We ran r2SCAN meta-GGA on cubic FeSc₃O (Pm3̄m) (-1% biaxial strain in the (111) plane) and found that its frequency of the lowest Γ-point optical mode (negative values denote imaginary frequencies) is 123.3 cm⁻¹.
When zincblende indium nitride (+2% uniaxial strain along [110]) is calculated with r2SCAN meta-GGA, the volume is 15.8 Å^3/atom. Experiment gives unstrained InN (P63mc) a volume of 15.39 Å³/atom (diffraction).
We ran r2SCAN meta-GGA on monoclinic InLuK₂O₄ (P2/m) and found that its ΔHf is -2.40 eV atom⁻¹.
When trigonal InCu₂PdCo (P3m1) (on the lattice of CoPdAu2In) is calculated with DFT (PBEsol), the magnetic moment per atom is 0.40 μB per atom.
We ran DFT (PBEsol) on AgZr6Al (P4/mmm) (on the lattice of MgZr6Al) and found that its bulk resistivity at room temperature is 69.9 micro-ohm cm.
We ran r2SCAN meta-GGA on Ag3Cu (P4/mmm) and found that its bulk modulus K is 113 GPa.
When cubic HfMg₂O₄ (Fd3̄m) (at 16 GPa) is calculated with r2SCAN meta-GGA, the frequency of the lowest Γ-point optical mode (negative values denote imaginary frequencies) is 136.9 cm⁻¹, the average lattice thermal conductivity at 300 K is 24.29 W/m-K and the direction-averaged lattice contribution to the thermal conductivity at 300 K with every element isotopically pure is 24.82 W/m-K.
We ran SCAN on cubic ZrYF₆ (Fm3̄m) (remark: doubtful: it includes the strain energy of another functional's geometry) and found that its ΔHf is -3.96 eV atom⁻¹.
When monoclinic ZnCdMg₄S₆ (P2/m) is calculated with PET-MAD-S 1.6 (machine-learned potential), the volume is 17.9 Å^3/atom.
When monoclinic AgBSe₂ (Cc) is calculated with DFT (PBEsol), the frequency of the lowest Γ-point optical mode (negative values denote imaginary frequencies) is 29.66 cm⁻¹, the mean high-frequency relative permittivity is 8.177 and the n∞ (orientational average) is 2.860.
When triclinic Ga₂Si₂S₃O₃ (P1) is calculated with DD-r²SCANH, the calculated smallest direct gap is 3.727 eV.
When AgGaSe2O8 (C2/m) (-2% biaxial strain in the (001) plane) is calculated with DFT (PBEsol), the energy relative to the unstrained structure is 4.432 meV atom⁻¹ and the direction-averaged in-plane stress σip (positive for tension) is -2.715 GPa.
We ran r2SCAN meta-GGA on orthorhombic SnGe₃O₈ (Immm) and found that its calculated energy band gap is 2.10 eV.
We ran DFT (PBEsol) on orthorhombic SnGeO₄ (Cmmm) (remark: without LO-TO splitting) and found that its highest optical phonon frequency at Γ is 774 cm⁻¹.
We ran rVV10 on trigonal W₂Ta₂S₇Se (P3m1) and found that its volume is 19.6 Å^3/atom.
When rhombohedral AlGa₂In₂P₅ (R3m) is calculated with evGW0@r²SCAN, the calculated energy band gap is 1.95 eV.
When orthorhombic Sn₂P₂TeSe (Imm2) is calculated with MS2 (remark: doubtful: it includes the strain energy of another functional's geometry), the ΔHf is 0.14 eV atom⁻¹.
We ran r2SCAN meta-GGA on tetragonal Cd₄MgO₅ (I4̄) and found that its ΔHf is -1.50 eV atom⁻¹.
When Mg2Si (Fm-3m) (-1.2% uniaxial strain along [001]) is calculated with r2SCAN meta-GGA, the volume is 20.9 Å^3/atom. Experimentally, unstrained Mg2Si (Fm-3m) has a volume of 21.22 Å³/atom (diffraction).
When cubic ZnSr₃O (Pm3̄m) is calculated with DFT (PBEsol), the volume is 26.5 Å^3/atom.
We ran r2SCAN meta-GGA on monoclinic CaSe₂ (C2/c) and found that its density ρ is 4.232 g/cm^3, its ⟨dNN⟩ is 2.634 Å, its length of lattice vector a is 9.397 Å, its b is 4.553 Å, its c-axis lattice parameter is 8.451 Å and its angle β between the conventional lattice vectors a and c is 120.7 degrees.
When rhombohedral GeNH₆F (R3m) is calculated with vdW-DF3-opt1 (remark: without LO-TO splitting), the highest optical phonon frequency at Γ is 2869 cm⁻¹.
When monoclinic VNO (P2₁/c) is calculated with DFT (PBEsol) (remark: doubtful: two programs disagree under PBEsol), the ΔHf is -1.40 eV atom⁻¹.
When CaSiTeO6 (P-6c2) (+4.5% uniaxial strain along [0001], other dimensions held) is calculated with r2SCAN meta-GGA, the frequency of the lowest Γ-point optical mode (negative values denote imaginary frequencies) is 53.52 cm⁻¹, the mean high-frequency relative permittivity is 3.147, the n∞ (orientational average) is 1.774 and the linear birefringence (e-ray index minus o-ray index) is -0.140.